[r2SCAN+rVV10] C₉H₇BrCl₃N₃ (P2₁): average volume per atom = 12.5 Å^3/atom; vs measured: volume 13.34 Å³/atom (293 K, diffraction)
[r²SCAN] Sc4InSnN2 (P-6m2): average volume per atom = 17.0 Å^3/atom
[r²SCAN] Ba₂GeO₄ (Pnma): average volume per atom = 19.7 Å^3/atom
[r²SCAN] YSc₃Al₈ (P3m1): average volume per atom = 18.6 Å^3/atom
[r²SCAN] LaNi₃Cu (Imma): average volume per atom = 16.1 Å^3/atom
[r²SCAN] V2Pd2Pt (Cmmm): average volume per atom = 14.7 Å^3/atom
[r2SCAN+rVV10] Tl₂CeAs₂O₆ (C2/m): average volume per atom = 17.2 Å^3/atom
[r2SCAN+rVV10] RbPaCl14 (P1): average volume per atom = 29.0 Å^3/atom
[r²SCAN] CaAg2Ga2 (I4/mmm): average volume per atom = 20.5 Å^3/atom
[r²SCAN] Hf₂CrB₆ (P6/mmm): average volume per atom = 9.3 Å^3/atom
[r²SCAN] Mn₄Pd₁₅Au (P4/mmm): average volume per atom = 15.0 Å^3/atom
[r²SCAN] V6FeCo (I4/mmm): average volume per atom = 12.6 Å^3/atom
[r²SCAN] LaNiCu₂Ga (Imm2): average volume per atom = 17.1 Å^3/atom
[r²SCAN] Rb₂CeNpN₄ (P2/m): average volume per atom = 18.3 Å^3/atom
[r²SCAN] YScHf₂N₄ (Imma): average volume per atom = 12.2 Å^3/atom
[r2SCAN+rVV10] CsRbKI3 (P21/m): average volume per atom = 49.8 Å^3/atom
[r²SCAN] NaTlCu₂F₈ (I422): average volume per atom = 12.1 Å^3/atom
[r2SCAN+rVV10] C13H13Cl3N2OPt (P-1): average volume per atom = 11.0 Å^3/atom
[r²SCAN] CdC₇H₂O₆·3H₂O (P1): average volume per atom = 9.6 Å^3/atom; vs measured: volume 9.51 Å³/atom (120 K, diffraction)
[r²SCAN] MnFeRhGe (Pmn2₁): average volume per atom = 13.1 Å^3/atom
[r²SCAN] CaTiPt₂Al (I-4m2): average volume per atom = 19.3 Å^3/atom
[r2SCAN+U] SrLaMn₂O₆ (Imm2): average volume per atom = 11.5 Å^3/atom
[r2SCAN+U] LiMnCrF6 (P-31c): average volume per atom = 11.6 Å^3/atom
[r²SCAN] IrCu₇Zn₄ (P-1): average volume per atom = 12.4 Å^3/atom
[r²SCAN] Y₂Sc₆Zr (P6/mmm): average volume per atom = 26.1 Å^3/atom
[r²SCAN] EuCd(OH)₂Cl₂ (P3m1): average volume per atom = 16.5 Å^3/atom
[r2SCAN+U+rVV10] Hg₂V₃Br₈ (C2/m): average volume per atom = 32.5 Å^3/atom
[r2SCAN+rVV10] C₁₈H₃₄Ge₄S₂ (P-1): average volume per atom = 10.8 Å^3/atom
[r²SCAN] VPd₅Au₆ (Cmmm): average volume per atom = 16.1 Å^3/atom
[r²SCAN] Sc2MnSi (Amm2): average volume per atom = 18.8 Å^3/atom
[r2SCAN+U] Cs₂NpV₃F₁₂ (C2/m): average volume per atom = 16.8 Å^3/atom
[r²SCAN] Ta3V2Ru (P4/mmm): average volume per atom = 15.6 Å^3/atom